First-principles data

| Formula | Space group | System | Theory | Remark | Result | experiment |
|---|---|---|---|---|---|---|
| Co6MoNb | P-6m2 | - | LAK | doubtful | magnetic moment 0.49 μB per atom | - |
| MoWSe4 | Pmma | biaxial ε_∥ = +1%, (001) plane | GW (G0W0 from PBEsol) | - | theoretical smallest direct gap 1.409 eV | unstrained MoWSe4 (alloy, P63/mmc): smallest direct gap 1.56 eV (optical absorption at room temperature) |
| Si5CGe4 | R3m | ε_[1-100] = +2%, uniaxial | r2SCAN meta-GGA | - | lattice constant a 3.826 Å; lattice constant c 46.43 Å; density 3.800 g/cm³; mean distance to the nearest neighbour 2.267 Å; shortest distance from C to its first shell of neighbours 2.015 Å; longest distance from C to its first shell of neighbours 2.347 Å | - |
| Li5SbO5 | C2/m | +1.5% uniaxial strain along [001] | GGA-PBEsol | doubtful | hole mass (harmonic mean over directions) 1.488 m_e | - |
| GaIn3Pt2 | P-4m2 | ε_[100] = -1%, uniaxial | GGA-PBE | - | volume 21.4 Å³ per atom | - |
| Mo2WTa2C5 | P3m1 | biaxial ε_∥ = +1%, (0001) plane | vdW-DF-C09 | - | density of states within about 0.2 eV of the Fermi level 0.408 states/eV per atom | - |
| CuOs2LiO6 | R32 | - | MACE-MPA-0 (machine-learned potential) | - | volume 10.3 Å³ per atom | - |
| WK2O4 | C2/m | biaxial ε_∥ = +1.6%, (001) plane | r2SCAN meta-GGA | - | lowest optical phonon at the zone centre (negative if imaginary) 37.50 cm⁻¹ | - |
| Li2PNO2 | Cmc21 | +2% biaxial strain in the (010) plane | HSE06@PBE | - | theoretical smallest direct gap 7.232 eV | - |
| GeSb2Se4 | - | two-dimensional (2D) nanosheet | PW91 | doubtful | electron affinity 4.81 eV | - |
| Ta2O5 | Cmmm | - | PET-OMat-S+D3(BJ) (machine-learned potential) | - | volume 14.0 Å³ per atom | Ta2O5 (Pmmm): volume 12.73 Å³/atom (diffraction) |
| SnGe2S3 | Immm | - | PET-OMat-S (machine-learned potential) | without LO-TO splitting | highest zone-center phonon 201 cm⁻¹ | - |
| GaCs3Cl6 | Fm-3m | - | MACE-MPA-0 (machine-learned potential) | - | formation energy -1.76 eV per atom | - |
| In4As3P | P-43m | +2.4% biaxial strain in the (001) plane, other dimensions held | GFN1-xTB (tight binding) | - | energy relative to the unstrained cell 11.18 meV/atom; mean in-plane stress, positive in tension 2.554 GPa | - |
| GaTaCGe | P3m1 | -2% biaxial strain in the (0001) plane | SevenNet-0 (machine-learned potential) | doubtful: it relaxed to a cell whose proportions differ from the given one's by over 8% | volume 16.7 Å³ per atom | - |
| Fe3Mo3ZrSi6 | Cmm2 | - | GGA-PBE | not the ground state | volume 14.4 Å³ per atom | - |
| MnP-type FeP | Pnma | - | r2SCAN meta-GGA | not the ground state | magnetic moment 0.23 μB per atom | - |
| Hg7S4Se3 | R3m | - | PBEsol+D3(BJ) | doubtful: it includes the strain energy of another functional's geometry | formation energy -0.17 eV per atom | - |
| Zr2HfO6 | C2 | uniaxial ε_[100] = +2.4%, ε_⊥ = 0 | GGA-PBE | - | theoretical smallest direct gap 4.612 eV | - |
| Pb4SSe2Te | Pm | - | rev-vdW-DF2 | - | volume 30.4 Å³ per atom | - |
| BiAsO4 | P-4m2 | - | PET-OMAD-S (machine-learned potential) | - | volume 12.5 Å³ per atom | BiAsO4 (P21/c): volume 13.35 Å³/atom (diffraction) |
| Cs3BrI2 | P4/mmm | - | MACE-MPA-0 (machine-learned potential) | - | bulk modulus 10 GPa | - |
| CdSiN2 | R3m | - | GGA-PBE | without LO-TO splitting | highest zone-center phonon 1041 cm⁻¹ | - |
| MnKAs3O9 | P-6c2 | - | PBE+U | - | largest spin moment on one atom 4.620 μB | - |